compound & symmetry & case & functional & remark & highest-frequency Γ mode without LO–TO splitting [cm⁻¹] & observed \\
\hline
ZnTe & F-43m & - & PBEsol & without LO-TO splitting & 182 & highest zone-centre phonon = 177 cm⁻¹ (zinc blende, single crystal, 300 K, off-resonance Raman) \\
Pd2Si & Fm-3m, cubic & - & PBEsol & without LO-TO splitting & 326 & - \\
InS & Pnnm, orthorhombic & +3.6% biaxial strain in (100), no Poisson relaxation & PBE & without LO-TO splitting & 304 & unstrained InS (Pnnm): highest zone-centre phonon = 317.6 cm⁻¹ (single crystal, 300 K, Raman scattering) \\
LiVOS & P3m1, trigonal & - & PET-OMat-S (machine-learned potential) & doubtful: it relaxed to a cell whose proportions differ from the given one's by over 8%; without LO-TO splitting & 486 & - \\
ordered CdSe0.5Te0.5 & P3m1, trigonal & (0001) plane strained biaxially by +1.5% & PBEsol & without LO-TO splitting & 174 & - \\
Gd2O2Se & P-3m1, trigonal & under uniaxial strain of +1.5% in the [0001] direction & SevenNet-l3i5+D3(BJ) (machine-learned potential) & without LO-TO splitting & 407 & - \\
GaB3P4 & P-43m, cubic & - & PET-MAD-S 1.6 (machine-learned potential) & without LO-TO splitting & 721 & - \\
ice VIII (H2O) & - & (001) plane strained biaxially by -1% & PBE+D3(BJ) & without LO-TO splitting & 3442 & unstrained H2O (I41/amd): highest zone-centre phonon = 3477 cm⁻¹ (powder, 100 K, Raman scattering) \\
CaO & - & +3% biaxial strain in (001), no Poisson relaxation & PBE & without LO-TO splitting & 263 & unstrained CaO (Fm-3m): highest zone-centre phonon = 295 cm⁻¹ (infrared dielectric response) \\
K2PdBr4 & P4/mmm, tetragonal & - & PBEsol & without LO-TO splitting & 258 & highest zone-centre phonon = 260 cm⁻¹ (vibrational spectroscopy) \\
NaAgSc2Te4 & P4/mmm, tetragonal & - & PBE & without LO-TO splitting & 226 & - \\
9R Li & R-3m, rhombohedral & under uniaxial strain of +2% in the [0001] direction & BLYP & without LO-TO splitting & 264 & - \\
LuNbO4 & P-4m2, tetragonal & - & r2SCAN & without LO-TO splitting & 658 & - \\
TiTaNi4 & F-43m & - & MACE-MPA-0 (machine-learned potential) & without LO-TO splitting & 392 & - \\
Ni3AuSn2 & P-3m1, trigonal & - & MACE-MPA-0 (machine-learned potential) & without LO-TO splitting & 187 & - \\
Sc2GaAlO6 & Cm & - & SevenNet-0 (machine-learned potential) & without LO-TO splitting & 756 & - \\